First-principles data

We ran rVV10 on TiMoRu3Ni3 [P4mm] and found that its atomic volume is 13.4 Å^3/atom. When ZrTiN2O [C2/m] is calculated with HSE06, the average distance between Ti and its 6 nearest neighbours is 2.044 Å and the average distance between Zr and its 6 nearest neighbours is 2.177 Å. When ZrTiS4Br4 [C2] is calculated with vdW-DF-C09, the formation energy from the elements is -1.49 eV/atom. When MgCdZn2S4 [P-42m] (on the lattice of MgCdZn2Se4) is calculated with r2SCAN, the ⟨d_NN⟩ is 2.504 Å and the mean S-site bond distance (CN = 4) is 2.536 Å. We ran PBEsol on Ba2CuO2F [R-3m] ((0001) in-plane biaxial strain of +2%, no out-of-plane cell relaxation) and found that its calculated E_g^dir is 2.195 eV. When In2P2S2Te5Se [P1] is calculated with PBEsol, the atomic volume is 30.4 Å^3/atom. When Be2TeSe [Cmmm] is calculated with GFN1-xTB (tight binding), the atomic volume is 20.2 Å^3/atom. We ran r2SCAN on Ag2VPO6 [C2/m] (under an applied pressure of 8 GPa) and found that its lattice parameter along the a axis is 11.82 Å, its unit cell dimension b is 6.170 Å, its cell length c is 6.123 Å, its D_calc is 5.859 g/cm^3, its ⟨d_NN⟩ is 1.703 Å and its shortest P–neighbor distance in the first coordination shell is 1.518 Å. Experiment gives Ag2VPO6 (C2/m) a = 12.431, b = 6.298, c = 6.3 Å (single crystal, single-crystal X-ray diffraction, on the paper's own axes). We ran PBEsol on Hg4SSeTe2 [I-42m] (-1.2% uniaxial deformation along [110]) (remark: without LO-TO splitting) and found that its highest phonon wavenumber at q = 0 (without LO–TO splitting) is 236 cm^-1. When SrPbFeTaO6 [F-43m] is calculated with HSE06 (remark: not the ground state), the calculated energy band gap is 3.00 eV. When Ti4ZnInN2 [P-6m2] is calculated with HSE06, the formation energy from the elements is -1.14 eV/atom. When HfTiS4 [P2/m] is calculated with vdW-DF, the calculated energy band gap is 0.48 eV. When Ca3Sn [Pm-3m] is calculated with PBEsol, the frequency of the lowest Γ-point optical mode (negative values denote imaginary frequencies) is 96.19 cm^-1. We ran LDA on Pd2B [Pnnm] (+2% uniaxial strain along [001], other dimensions held) and found that its calculated energy band gap is 0.00 eV. We ran HSE06 on Mg5Au3 [Cmmm] and found that its calculated energy band gap is 0.00 eV. When LaNiGe [I4_1md] (lattice fixed to that of LaIrGe) is calculated with vdW-DF-cx, the calculated energy band gap is 0.00 eV.